Calculated properties

## AlVO4 [F-43m]
PBEsol results
remark: doubtful
hole eff. mass (directional harmonic avg.): 1.795 m₀

## Cd2Mn5Te7 (cadmium manganese telluride) [R3m]
PBEsol results
remark: not the ground state
heat of formation: 0.0 eV atom⁻¹

## FeB (iron boride) [P-6m2]
LDA results
lowest zone-center optical phonon frequency (negative if imaginary): 594.5 cm^-1

## Zn3CdSSe3 [P3m1]
PBEsol+D3(BJ) results
remark: doubtful: it includes the strain energy of another functional's geometry
heat of formation: -0.6 eV atom⁻¹

## CuBSe2 [C2/m]
PET-OMat-S (machine-learned potential) results
heat of formation: -0.1 eV atom⁻¹

## 3R-GaSe
r²SCAN+rVV10 results
V/N: 25 A^3/atom
measured: GaSe (P63/mmc): volume = 24.13 Å³/atom (diffraction)

## rhombohedral TiBaO3 [R3m], (10-10) in-plane biaxial strain of +3%
PBEsol results
remark: without LO-TO splitting
highest-frequency Γ mode without LO–TO splitting: 558 cm^-1
measured: unstrained TiBaO3 (R3m): highest zone-centre phonon = 522 cm⁻¹ (single crystal, Raman scattering)

## Ga3ScO6 (gallium scandium oxide) [R-3]
PBEsol results
elastic Debye temperature θ_D: 474.9 K

## ZrBaAsPO8 [Cm], (001) in-plane biaxial strain of -1.6%
HSE06 results
calculated lowest direct bandgap: 6.055 eV

## LiCa2BiO (lithium calcium bismuth oxide) [P4/mmm]
r²SCAN+D3(BJ) results
hole eff. mass (directional harmonic avg.): 0.119 m₀

## BaSrTe2 [R-3m]
r²SCAN+D3(BJ)-ATM results
remark: without LO-TO splitting
highest-frequency Γ mode without LO–TO splitting: 136 cm^-1

## B1 ZrC, uniaxially strained by -2% along [111]
CHGNet 0.3.0 (machine-learned potential) results
strain energy per atom: 4.292 meV atom⁻¹
stress along the uniaxial loading direction (positive for tension): -4.515 GPa